DFT results

When PtSi (Pnma) is measured, the formation enthalpy is -120 kJ/mol (298.15 K).
Task: estimate the DFT (PBEsol) result for PtSi (F-43m).
Answer: E_form -0.36 eV per atom

Q: What does DFT (PBE) give for MgRuPBi (R3m)?
A: The E_form is -0.06 eV per atom.

Q: What does DFT (PBEsol) give for ordered Mg0.5Zn0.5O (R3m)?
A: The E_form is -2.05 eV per atom.

Q: What does DFT (PBEsol) give for HfO8Ta3 (Cmmm)?
A: The E_form is -2.69 eV per atom.

Task: estimate the PW91 result for Al3Cd3Y2 (P-6m2).
Answer: E_form 0.03 eV per atom

Task: estimate the rVV10 result for Ta2Re2SeTe7 (P3m1).
Answer: E_form -0.02 eV per atom

Task: estimate the DFT (PBEsol) result for CdO3V (Cmmm).
Answer: E_form -1.59 eV per atom

Q: What does SCAN give for Pb3Se3SnTe (Pm) (remark: doubtful: it includes the strain energy of another functional's geometry)?
A: The E_form is -0.45 eV per atom.

Q: What does DFT (PBE) give for ordered Mg0.5Cd0.25Zn0.25O (P3m1) (P3m1 order with 30% unlike pairs)?
A: The E_form is -1.91 eV per atom.

Task: estimate the DFT (PBE) result for B2Fe5Pd5 (F-43m).
Answer: E_form -0.10 eV per atom

Task: estimate the MACE-MPA-0 (machine-learned potential) result for CSiSnTa (P3m1).
Answer: E_form 0.22 eV per atom

Q: What does DFT-LDA give for MoP (P6_3/mmc) (remark: doubtful: it includes the strain energy of another functional's geometry)?
A: The E_form is -0.67 eV per atom.

Task: estimate the DFT-LDA result for CaS4Ti2 (I4_1/amd) (remark: doubtful: it includes the strain energy of another functional's geometry).
Answer: E_form -1.64 eV per atom

Task: estimate the MACE-MPA-0 (machine-learned potential) result for CaIn2C2 (P2/m).
Answer: E_form 0.80 eV per atom

Q: What does DFT (PBE) give for CoFePt2 (I-4m2)?
A: The E_form is -0.14 eV per atom.

Experiment gives OSn (P4/nmm) a formation enthalpy of -66.9 kcal/mol (298 K).
Q: What does DFT-LDA give for OSn (Pmn2_1) (remark: doubtful: it includes the strain energy of another functional's geometry)?
A: The E_form is -1.42 eV per atom.